LAK predicts that β-SiC (remark: without LO-TO splitting) has a highest phonon wavenumber at q = 0 (without LO–TO splitting) of 801 cm-1. Experimentally, it has a highest zone-centre phonon of 797.5 cm⁻¹ (3C (zinc blende), 292 K, FTIR reflectance).
PBE+U gives Fe2BP3O12 (P63/m) an atomic volume of 12.1 Å3/atom. Experiment gives Fe2BP3O12 (P63/m) a volume of 11.52 Å³/atom (293 K, diffraction).
RPBE predicts that CeCu2Si2 (I4/mmm) has an effective isotropic shear modulus μ of 70.7 GPa, an orientation-averaged Young's modulus of 173 GPa, a polycrystalline Poisson's ratio ν of 0.224, a single-crystal elastic constant C11 of 194 GPa, a single-crystal elastic constant C12 of 43.2 GPa and a single-crystal elastic constant C13 of 72.5 GPa.
HSE06+D3 gives marcasite FeTe2 an atomic volume of 20.1 Å3/atom. Experimentally, it has a volume of 21.44 Å³/atom (diffraction).